Simulation summary

hafnium niobium nitride (HfNb2N3) (space group I4/mmm) | PBEsol | mean atomic volume: 10.9 Å³/atom
rhodium iridium oxide (RhIr3O8) (space group Cmmm), (001) in-plane biaxial strain of +2% | PBEsol | average DOS within approximately ±0.4 eV of the Fermi level: 0.489 states/eV per atom
lithium magnesium arsenide (LiMgAs) (space group F-43m) | PBE | softest optical mode frequency at q = 0 (negative if unstable): 240.1 cm-1 | mean clamped-ion dielectric constant: 7.935 | isotropically averaged refractive index n(λ → ∞): 2.817 | birefringence (n_e − n_o): 0.000
molybdenum platinum nickel silicide (Mo2Pt4NiSi5) (space group Pm), +1% axial strain in the [001] direction | r2SCAN | mean atomic volume: 14.7 Å³/atom
Er-Y-Ag-Cd compound ErYAgCd (space group F-43m) | PET-OMat-S (machine-learned potential) | G_Hill: 26.08 GPa | Hill-averaged Young's modulus: 68.38 GPa | elastic stiffness constant C11: 84.64 GPa | elastic stiffness constant C12: 48.19 GPa | elastic stiffness constant C44: 33.15 GPa | Voigt-Reuss-Hill Poisson ratio ν_VRH: 0.311
Fe7Ni (space group Cmmm) | PBEsol | magnetization M: 2.17 μB/atom
ordered W0.5Mo0.5O3 (space group Pm), (001) in-plane biaxial strain of +2.4% | rev-vdW-DF2 | mean atomic volume: 12.9 Å³/atom
hafnium tin oxide (Hf3SnO8) (space group Cmmm) | LDA (remark: doubtful: it includes the strain energy of another functional's geometry) | formation energy from the elements: -3.32 eV per atom
lithium bromide (LiBr) (space group Pm-3m) | PET-OMAD-S+D3(BJ) (machine-learned potential) | formation energy from the elements: -1.52 eV per atom [experimental value: LiBr (NaCl type, Fm-3m): formation enthalpy -83.9 kcal/mol (298 K)]
Fe-Co-Mn compound Fe2CoMn (space group R3m), (0001) in-plane biaxial strain of -0.5% | PBE (remark: doubtful) | average DOS within approximately ±0.2 eV of the Fermi level: 1.431 states/eV per atom | mean Fermi speed: 2.471 10⁵ m/s | spin polarization near the Fermi level: -5.79 % | largest single-site spin moment (m_max): 2.155 μ_B | strain energy E_s: 0.818 meV per atom | mean in-plane stress (negative in compression): -1.956 GPa
Cu-Al compound CuAl (space group P-6m2) | PBE | D_calc: 5.470 g/cm³ | average nearest-neighbour interatomic distance: 2.602 Å | unit-cell edge length a: 2.785 Å | unit cell dimension c: 4.092 Å | average distance from the Cu site to its 12 nearest neighbors: 2.693 Å [experimental value: CuAl (η, C2/m): density 5.31 g/cm³]
demicheleite-(I) (BiSI), -4.5% axial strain in the [100] direction | r²SCAN+D3(BJ) | unit-cell edge length a: 8.217 Å | unit-cell edge length b: 4.189 Å | unit cell dimension c: 10.64 Å | D_calc: 6.674 g/cm³ | average nearest-neighbour interatomic distance: 2.806 Å | smallest first-neighbour distance of sulfur: 2.596 Å [experimental value: BiSI (Pnma): a = 8.513, b = 4.176, c = 10.262 Å (powder X-ray diffraction, on the paper's own axes); unstrained BiSI (paraelectric phase I, Pnma): density 6.75 g/cm³ (X-ray density)]
gadolinium gallium oxide (GdGaO3) (space group C2/m) | PBEsol | bulk modulus B: 144 GPa
Eu2Ru5Si9 (space group I4/mmm) | PBE+U | mean atomic volume: 15.3 Å³/atom
ordered Ba0.5Sr0.5Zr0.5Ti0.5O3 (space group Pmm2) | PBEsol | calculated E_g^dir: 2.822 eV
CuAu-ordered Ga0.5In0.5P (space group P-4m2), +2.4% equibiaxial strain in (001), other strain components zero | HSE06@PBE | calculated E_g^dir: 1.448 eV [experimental value: unstrained Ga0.5In0.5P (alloy, F-43m): band gap 1.9 eV (298 K, direct, random alloy (disordered Ga/In))]
hexagonal Na3Sb (space group P63/mmc), at 1.5 GPa | HSE06@PBE | calculated E_g^dir: 1.216 eV [experimental value: Na3Sb (α, P63/mmc) at ambient pressure: band gap 1.1 eV]
TiN (space group P63/mmc) | vdW-DF-C09 (remark: doubtful) | mean Fermi speed: 3.694 10⁵ m/s
Au (space group Fm-3m) | PBEsol | average DOS within approximately ±0.2 eV of the Fermi level: 0.275 states/eV per atom | mean Fermi speed: 13.85 10⁵ m/s | G_Hill: 21.92 GPa | Hill-averaged Young's modulus: 62.80 GPa | elastic stiffness constant C11: 165.7 GPa | elastic stiffness constant C12: 149.9 GPa [experimental value: shear modulus 27 GPa (fcc), Young's modulus 77 GPa (298 K, commercially pure), C11 186 GPa (single crystal, 298 K, adiabatic), C12 157 GPa (fcc)]
BaSrZr2O6 (space group Cmmm) | r2SCAN | calculated E_g^dir: 3.987 eV
ordered BiIn0.5Ga0.5O3 (space group P-6m2) | PBEsol | m_e*: 0.38 m0
ordered Mg0.5Zn0.5O (space group P3m1), -3% strain along [0001], no Poisson relaxation | PBE | calculated E_g^dir: 1.807 eV [experimental value: Mg0.5Zn0.5O (alloy, P63mc): band gap 4.5 eV (film)]
Cu2AsBr (space group P3m1), -1.5% axial strain in the [11-20] direction | PBE+D3(BJ) | mean atomic volume: 20.2 Å³/atom
Ga2TeSe, sheet | LDA | m_e*: 0.15 m0
barium sulfide (BaS2) (space group I4/mmm) | MACE-MPA-0+D3(BJ) (machine-learned potential) (remark: doubtful: it relaxed to a cell whose proportions differ from the given one's by over 8%) | softest optical mode frequency at q = 0 (negative if unstable): -50.89 cm-1
ordered Sc0.5Ga0.5N (space group P4/mmm) | PBE | elastic stiffness constant C44: 152.6 GPa
chromium molybdenum oxide (CrMoO6), 2D slab, -1% in-plane biaxial strain | r2SCAN (remark: doubtful) | electron affinity χ: 7.74 eV
Ge7C (space group R3) | SevenNet-l3i5 (machine-learned potential) | softest optical mode frequency at q = 0 (negative if unstable): 62.77 cm-1
SrNbSbS6 (space group P312) | MACE-MPA-0 (machine-learned potential) | elastic stiffness constant C44: 9.82 GPa
pyrite-type CdSe2 (space group Pa-3) | PBE | hole eff. mass (directional harmonic avg.): 0.411 m0
geikielite (MgTiO3) (space group R-3) | SevenNet-l3i5 (machine-learned potential) | mean atomic volume: 10.5 Å³/atom [experimental value: volume 10.25 Å³/atom (diffraction)]
hcp La (space group P63/mmc) | optB88-vdW | calculated energy gap: 0.00 eV [experimental value: La (fcc, Fm-3m): band gap 0 eV (a metal, no gap)]